Simulation summary

AlScLu2O6 [I4/m, no. 87]
functional: DFT-r2SCAN
lattice constant a: 5.370 Å
c-axis length: 7.602 Å
crystallographic density D_x: 7.846 g/cm^3
average distance from each atom to its closest neighbor: 1.967 Å
minimum first-shell coordination distance d_min of O: 1.813 Å
longest O bond length in the first coordination shell: 2.311 Å

PbBeSTe [R3m, no. 160], uniaxial strain ∥ [11-20]: +1.2%
functional: rev-vdW-DF2
lattice constant a: 3.395 Å
c-axis length: 27.49 Å
crystallographic density D_x: 6.747 g/cm^3
average distance from each atom to its closest neighbor: 2.368 Å
minimum first-shell coordination distance d_min of Pb: 2.820 Å
longest Pb bond length in the first coordination shell: 2.820 Å

SiGe [Pm], -1.6% uniaxial strain along [010]
functional: DFT-PBE
lattice constant a: 6.534 Å
lattice parameter b: 3.888 Å
c-axis length: 6.873 Å
crystallographic density D_x: 3.831 g/cm^3
average distance from each atom to its closest neighbor: 2.401 Å
minimum first-shell coordination distance d_min of Si: 2.372 Å

spinel Cr2ZnSe4
functional: DFT-PBE
lattice constant a: 10.59 Å
crystallographic density D_x: 5.429 g/cm^3
average distance from each atom to its closest neighbor: 2.501 Å
minimum first-shell coordination distance d_min of Cr: 2.541 Å
longest Cr bond length in the first coordination shell: 2.541 Å
experiment: a = 10.443 Å (cubic), density 5.55 g/cm³ (spinel, X-ray)

NbBiLi2O6 [R3, no. 146], (0001) biaxial strain, ε = -0.5%
functional: DFT-PBEsol
lattice constant a: 5.195 Å
c-axis length: 14.06 Å
crystallographic density D_x: 6.244 g/cm^3
average distance from each atom to its closest neighbor: 1.964 Å
minimum first-shell coordination distance d_min of Nb: 1.925 Å
longest Nb bond length in the first coordination shell: 2.045 Å

Ni6PtCoSi8 [Pm, no. 6]
functional: DFT-PBEsol
lattice constant a: 5.132 Å
lattice parameter b: 3.364 Å
c-axis length: 11.27 Å
crystallographic density D_x: 7.094 g/cm^3
average distance from each atom to its closest neighbor: 2.276 Å
lattice parameter β (conventional cell): 90.26 °

diniobium carbide [P-3m1, no. 164]
functional: DFT-PBEsol
lattice constant a: 3.110 Å
c-axis length: 4.947 Å
crystallographic density D_x: 7.927 g/cm^3
average distance from each atom to its closest neighbor: 2.180 Å
minimum first-shell coordination distance d_min of C: 2.180 Å
longest C bond length in the first coordination shell: 2.180 Å
experiment: a = 3.122, c = 4.964 Å (Mo2C type), density 7.85 g/cm³ (Mo2C type, x-ray)

GeBi2Se2Te2 [Imm2, no. 44], at p = 2 GPa
functional: DFT-r2SCAN
lattice constant a: 5.835 Å
lattice parameter b: 6.074 Å
c-axis length: 11.94 Å
crystallographic density D_x: 7.090 g/cm^3
average distance from each atom to its closest neighbor: 2.747 Å
mean bond length between the Bi site and its 6 nearest neighbours: 3.017 Å

cubic perovskite potassium nickel trifluoride [Pm-3m, no. 221]
functional: DFT-PBE
lattice constant a: 4.055 Å
crystallographic density D_x: 3.855 g/cm^3
average distance from each atom to its closest neighbor: 2.195 Å
minimum first-shell coordination distance d_min of K: 2.867 Å
longest K bond length in the first coordination shell: 2.867 Å
experiment: a = 4.01 Å, density 3.99 g/cm³ (perovskite)

MgFeAs2O7 [C2]
functional: PBE+U
lattice constant a: 6.701 Å
lattice parameter b: 8.722 Å
c-axis length: 4.824 Å
lattice parameter β (conventional cell): 102.9 °

ordered Si0.125Ge0.875 [Cm, no. 8], at p = 1 GPa
functional: DFT-r2SCAN
lattice constant a: 14.76 Å
lattice parameter b: 3.954 Å
c-axis length: 6.848 Å
crystallographic density D_x: 5.034 g/cm^3
average distance from each atom to its closest neighbor: 2.417 Å
minimum first-shell coordination distance d_min of Ge: 2.397 Å

PtNbSe4 [P2/m, no. 10], at p = 8 GPa
functional: r2SCAN+D3(BJ)
lattice constant a: 5.407 Å
lattice parameter b: 3.562 Å
c-axis length: 6.101 Å
crystallographic density D_x: 8.535 g/cm^3
average distance from each atom to its closest neighbor: 2.517 Å
mean bond length between the Nb site and its 6 nearest neighbours: 2.562 Å

BST50 [Imm2, no. 44], (010) biaxial strain, ε = +1.2%
functional: DFT-PBE
lattice constant a: 5.762 Å
lattice parameter b: 7.862 Å
c-axis length: 5.801 Å
crystallographic density D_x: 5.266 g/cm^3
average distance from each atom to its closest neighbor: 2.051 Å
minimum first-shell coordination distance d_min of Ba: 2.774 Å

HfMoO5 [C2]
functional: DFT-PBEsol
lattice constant a: 12.88 Å
lattice parameter b: 4.875 Å
c-axis length: 5.555 Å
crystallographic density D_x: 6.921 g/cm^3
average distance from each atom to its closest neighbor: 1.875 Å
lattice parameter β (conventional cell): 102.8 °

Zn6SeS2Te3 [P31m], -0.8% biaxial strain in the (0001) plane
functional: DFT-PBEsol
lattice constant a: 6.989 Å
c-axis length: 6.721 Å
crystallographic density D_x: 5.363 g/cm^3
average distance from each atom to its closest neighbor: 2.411 Å
minimum first-shell coordination distance d_min of Zn: 2.313 Å
longest Zn bond length in the first coordination shell: 2.626 Å

Zr2HfLi [Pmm2, no. 25], uniaxial strain ∥ [001]: -0.75%
functional: DFT-PBEsol
lattice constant a: 3.025 Å
lattice parameter b: 5.055 Å
c-axis length: 5.458 Å
crystallographic density D_x: 7.318 g/cm^3
average distance from each atom to its closest neighbor: 3.025 Å
minimum first-shell coordination distance d_min of Li: 3.025 Å

ordered CdSe0.5Te0.5 [P-4m2, no. 115]
functional: DFT-PBE
lattice constant a: 4.543 Å
c-axis length: 6.398 Å
crystallographic density D_x: 5.425 g/cm^3
average distance from each atom to its closest neighbor: 2.748 Å

SnGe7Si4 [P3m1, no. 156]
functional: DFT-PBEsol
lattice constant a: 3.994 Å
c-axis length: 19.80 Å
crystallographic density D_x: 4.489 g/cm^3
average distance from each atom to its closest neighbor: 2.434 Å
minimum first-shell coordination distance d_min of Ge: 2.403 Å
longest Ge bond length in the first coordination shell: 2.476 Å

CdAg3 [P6_3/mmc, no. 194], uniaxial strain ∥ [0001]: -1.5%
functional: DFT-PBEsol
lattice constant a: 5.830 Å
c-axis length: 4.682 Å
crystallographic density D_x: 10.51 g/cm^3
average distance from each atom to its closest neighbor: 2.879 Å
minimum first-shell coordination distance d_min of Cd: 2.892 Å
longest Cd bond length in the first coordination shell: 2.915 Å

ordered CdS0.5Se0.5 [Pmc2_1, no. 26]
functional: DFT-PBEsol
lattice constant a: 4.216 Å
lattice parameter b: 7.306 Å
c-axis length: 6.876 Å
crystallographic density D_x: 5.266 g/cm^3
average distance from each atom to its closest neighbor: 2.555 Å

manganese(II) chloride [C2/m, no. 12], uniaxial strain ∥ [100]: -1%
functional: rev-vdW-DF2
lattice constant a: 6.244 Å
lattice parameter b: 3.658 Å
c-axis length: 5.790 Å
crystallographic density D_x: 3.160 g/cm^3
average distance from each atom to its closest neighbor: 2.518 Å
minimum first-shell coordination distance d_min of Cl: 2.518 Å
experiment: unstrained MnCl2 (scacchite, R-3m): density 2.9 g/cm³

HfCdMgGeO6 [R3, no. 146]
functional: DFT-r2SCAN
lattice constant a: 5.232 Å
c-axis length: 13.95 Å
crystallographic density D_x: 7.289 g/cm^3
average distance from each atom to its closest neighbor: 1.966 Å

ordered SnSe1.5S0.5 [Cm, no. 8]
functional: PBE+D3(BJ)
lattice constant a: 13.61 Å
lattice parameter b: 3.799 Å
c-axis length: 6.572 Å
crystallographic density D_x: 5.641 g/cm^3
average distance from each atom to its closest neighbor: 2.665 Å
lattice parameter β (conventional cell): 118.7 °

MnAgLuO4 [Pbcm, no. 57]
functional: PBE+U
lattice constant a: 12.12 Å
lattice parameter b: 5.558 Å
c-axis length: 5.410 Å

LaCo3NiB [P6/mmm]
functional: DFT-PBE
lattice constant a: 5.104 Å
c-axis length: 6.886 Å

V4Ti4CN7 [Amm2, no. 38]
functional: DFT-PBEsol
lattice constant a: 4.161 Å
lattice parameter b: 8.320 Å
c-axis length: 8.330 Å
crystallographic density D_x: 5.819 g/cm^3
average distance from each atom to its closest neighbor: 2.052 Å

Ni2Sr3O5F2 [I4/mmm, no. 139]
functional: PBE+U
lattice constant a: 3.839 Å
c-axis length: 21.91 Å

ScLiSTe [Pmm2, no. 25], (001) biaxial strain, ε = -2%
functional: DFT-PBEsol
lattice constant a: 4.091 Å
lattice parameter b: 4.868 Å
c-axis length: 4.261 Å
crystallographic density D_x: 4.141 g/cm^3
average distance from each atom to its closest neighbor: 2.475 Å
minimum first-shell coordination distance d_min of S: 2.396 Å

double perovskite strontium nickel tungstate [I4/m, no. 87]
functional: PBE+U
lattice constant a: 5.626 Å
c-axis length: 8.074 Å
experiment: a = 5.564, c = 7.902 Å (292 K, powder XRD)

HfNb2MoN4 [P2/m]
functional: DFT-PBEsol
lattice constant a: 5.037 Å
lattice parameter b: 2.925 Å
c-axis length: 5.777 Å
crystallographic density D_x: 10.07 g/cm^3
average distance from each atom to its closest neighbor: 2.204 Å
lattice parameter β (conventional cell): 90.08 °

PbSrP [P-6m2, no. 187], at p = 6 GPa
functional: DFT-PBE
lattice constant a: 4.749 Å
c-axis length: 4.031 Å
crystallographic density D_x: 6.872 g/cm^3
average distance from each atom to its closest neighbor: 2.962 Å
minimum first-shell coordination distance d_min of P: 2.742 Å
longest P bond length in the first coordination shell: 2.742 Å

Cd2Hg2SeSTe2 [Pmm2, no. 25], (001) biaxial strain, ε = -1%
functional: DFT (LDA)
lattice constant a: 4.338 Å
lattice parameter b: 17.38 Å
c-axis length: 6.243 Å
crystallographic density D_x: 7.002 g/cm^3
average distance from each atom to its closest neighbor: 2.622 Å
minimum first-shell coordination distance d_min of Hg: 2.575 Å